Simulation summary

PBEsol predicts that Ba2ZrSnO6 (space group Fm-3m) (+3.6% shear strain between [001] and [110]) has an energy relative to the unstrained cell of 5.134 meV/atom and a shear stress of 3.206 GPa. SevenNet-l3i5 (machine-learned potential) gives lanthanum lead tin oxide (La<sub>2</sub>PbSnO<sub>6</sub>) (space group P4/mmm, #123) a lowest optical phonon at the zone centre (negative if imaginary) of -238.1 cm⁻¹. GW (G0W0 from PBE) gives rutile-type silica (+2.4% shear, axes [001] and [100]) a calculated band gap of 7.53 eV. As measured, unstrained SiO2 (P42/mnm) has an optical gap of 8.75 eV (single crystal, 290 K, optical absorption threshold). LDA gives cubic BaZrO3 (space group Pm-3m) (+2.4% uniaxial strain along [111], other dimensions held) a mean electron effective mass of 0.48 m_e.